Crystal	Space group	Method	Remark	Result	experiment
V2SSe3	P3m1, trigonal	PBE+D3(BJ)	-	near-Fermi-level density of states (DOS, window half-width ≈ 0.2 eV) 0.403 states/eV per atom; near-EF spin polarization -27.90 %; largest atomic spin magnetic moment 0.810 μ_B	-
isoferroplatinum (Pt3Fe)	-	PBE	not the ground state	near-Fermi-level density of states (DOS, window half-width ≈ 0.2 eV) 1.097 states/eV per atom; mean Fermi velocity ⟨vF⟩ 3.005 10⁵ m/s; near-EF spin polarization -38.62 %; largest atomic spin magnetic moment 3.216 μ_B	ordered moment 3.3 μB (for Fe, neutron diffraction)
BiCuRhLi	F-43m, cubic	PW91	-	near-Fermi-level density of states (DOS, window half-width ≈ 0.2 eV) 0.596 states/eV per atom; mean Fermi velocity ⟨vF⟩ 5.151 10⁵ m/s	-
WSnSe4	P2/m, monoclinic	TPSS	-	near-Fermi-level density of states (DOS, window half-width ≈ 0.2 eV) 0.379 states/eV per atom	-